When MnSiN2 [#33] is calculated with r2SCAN, the calculated E_gap is 2.48 eV. As measured, MnSiN2 (Pna21) has a band gap of 3.5 eV (powder, diffuse reflectance).

We ran r2SCAN+rVV10 on Nb2Sn2O7 [#4] and found that its formation energy from the elements is -2.33 eV/atom.

We ran r2SCAN+U on Cu7Ca8SrF32 [#47] and found that its formation energy from the elements is -3.21 eV/atom.

We ran r2SCAN on LuTmCl6 [#15] (remark: 4f moments left out) and found that its total magnetic moment per atom is 0.00 μB per atom.

We ran r2SCAN on IrCo3Si2P2 [#4] and found that its ρ is 8.37 g cm⁻³, its ΔE vs. competing phases is 28 meV/atom, its cohesive energy of the solid is 5.23 eV/atom and its Fermi-level density of states is 0.19 per eV per atom.

When Ca3SbBO3 [#194] is calculated with r2SCAN, the K_0 is 67 GPa.

We ran RPBE on the (100) facet of In2Ni2Ca [#12] and found that its adsorption energy of atomic carbon at the GGA-RPBE level is 2.33 eV, its adsorption energy of atomic oxygen at the GGA-RPBE level is -1.02 eV and its carbon adsorption energy minus oxygen adsorption energy calculated with the RPBE functional is 3.35 eV.

When RbKCu2Te2 [P-3m1] is calculated with r2SCAN, the elastic shear modulus is 21 GPa and the Young's modulus of elasticity is 51 GPa.

We ran r2SCAN+rVV10 on ordered Ta2Se0.5S0.5 [#99] and found that its ρ is 12.93 g cm⁻³, its cohesive energy of the solid is 7.14 eV/atom and its Fermi-level density of states is 0.588 per eV per atom.

We ran HSE06 on MgLa2O4 [#64] and found that its total magnetic moment per atom is 0.00 μB per atom.

When Ti7TeO16 [#1] is calculated with r2SCAN, the calculated E_g (direct) is 1.90 eV.

When AgLaSrTe3 [#62] is calculated with r2SCAN, the K_0 is 35 GPa.

When the (001) surface of (H3O)3Cd3(HCl)3I6ClF2 [Cm] is calculated with HSE06, as a correction to r2SCAN+rVV10 (remark: from the mean of two unlike faces), the E_vac − E_C (HSE06) is 3.52 eV.

When tetragonal Ni2BaAs2 is calculated with r2SCAN, the elastic shear modulus is 28.7 GPa and the Young's modulus of elasticity is 75.7 GPa.

We ran PBE0 on Ba8Sr7Y9Al8O39N [Pm] and found that its total magnetic moment per atom is 0.00 μB per atom.

When MgZr7C4Bi2H4 [#166] is calculated with r2SCAN, the formation energy from the elements is -0.78 eV/atom.